DFT results

SrCu3O4(111) surface (Cmmm, no. 65)
functional: r2SCAN
E_surf: 0.80 J/m2

GeI2 (P-3m1)
functional: r2SCAN+D4
percentage of total facet area from the dominant form in the equilibrium morphology: 43 %
flatness of the Wulff polyhedron: 2.04
crystal elongation from the Wulff construction: 1

Mn2Fe3Al4 (P-3m1, no. 164)
functional: r2SCAN
crystal elongation from the Wulff construction: 1
flatness of the Wulff polyhedron: 1.04
percentage of total facet area from the dominant form in the equilibrium morphology: 38 %
average surface energy of the equilibrium crystal shape: 1.78 J/m2
ΔE_f (5 nm particle): -0.043 eV/atom
degree of sphericity of the equilibrium crystal habit: 0.95

Zr2O3 (P-4m2)
functional: PBEsol
bulk modulus B_0: 250 GPa

Al3SiCN3 (Cmc21, no. 36), Co_{i}
functional: the study of a defect (r2SCAN, against HSE06's band edges)
ΔE_f of the defect at midgap under optimal growth conditions for its formation: 5.41 eV
formation energy of interstitial Co at mid-gap, referenced to elemental Co: 5.05 eV

Ta2FeIrGeSb(010) surface (Pmn21, no. 31), spin-paired calculation
functional: r2SCAN+rVV10
work function: 4.31 eV

ZrO2 (P42/nmc, no. 137)
functional: PBE0
formation energy from the elements: -3.58 eV/atom
experiment: ZrO2 (phase not stated): formation enthalpy -258.2 kcal/mol (298 K)

CoB (Pnma, no. 62)
functional: r2SCAN
formation energy from the elements: -0.28 eV/atom

pyrochlore Y2Ir2O7(111) surface
functional: r2SCAN
E_surf: 1.45 J/m2

InGa2Te3 (C2/m, no. 12)
functional: HSE06
calculated energy gap: 1.50 eV

WMn4Ni8Hg8 (P4/m, no. 83)
functional: r2SCAN
bulk modulus B_0: 58 GPa

La8ZnGa16O35 (C2/m, no. 12)
functional: HSE06
net magnetization: 0.00 μB/atom

Co2TiSi (P63/mmc, no. 194)
functional: r2SCAN
formation energy from the elements: -0.49 eV/atom
experiment: Co2TiSi (Fm-3m): formation enthalpy -245 kJ/mol, or -0.636 eV per atom (give or take 0.018, at 298 K, by direct synthesis calorimetry)

InAl2As3 (Cc, no. 9)
functional: G₀W₀@r2SCAN, before the exciton
calculated QP gap E_g (G₀W₀, no e–h interaction): 2.25 eV

Mn2Cr5SbO12 (P-3m1, no. 164)
functional: r2SCAN+U
shear modulus: 76 GPa
Young's modulus of elasticity: 200 GPa

Mg2Nb5Ir5Zn3Sb2 (Imm2, no. 44)
functional: HSE06
calculated energy gap: 0.66 eV